Simulation summary

Within EAM (force field), Al₇Ni (space group C2/m, no. 12) (-1.5% biaxial strain in the (001) plane) is found to have a volume of 15.0 Å³ per atom.
Within SevenNet-l3i5 (machine-learned potential), tetragonal zirconium oxysulfide (+1% biaxial strain in the (001) plane) is found to have a volume of 14.2 Å³ per atom. Measurements on unstrained ZrOS (P213) find a volume of 15.40 Å³/atom (diffraction).
Within GGA-PBEsol, HfSrP₂ (space group R-3m, no. 166) (at 1.5 GPa) is found to have a volume of 21.5 Å³ per atom.
Within GGA-PBEsol, Ga₂AsCl (space group Pmn2₁, no. 31) (-2% biaxial strain in the (001) plane) is found to have a volume of 25.5 Å³ per atom.
Within CHGNet 0.3.0 (machine-learned potential), Rb₂GeSe₃ (space group C2/m, no. 12) is found to have a volume of 36.8 Å³ per atom. When it is measured, the volume is 33.99 Å³/atom (diffraction).
NiFe₃Na₃O₈ (space group R-3m, no. 166) was studied in CHGNet 0.3.0 (machine-learned potential), where its volume equals 11.3 Å³ per atom.
PbTlBr₃ (space group Pm-3m, no. 221) was studied in GGA-PBEsol, where its volume equals 39.5 Å³ per atom.
Within GFN1-xTB (tight binding), Si₅Ge₄Sn (space group R3m, no. 160) (at 2 GPa) is found to have a volume of 23.1 Å³ per atom.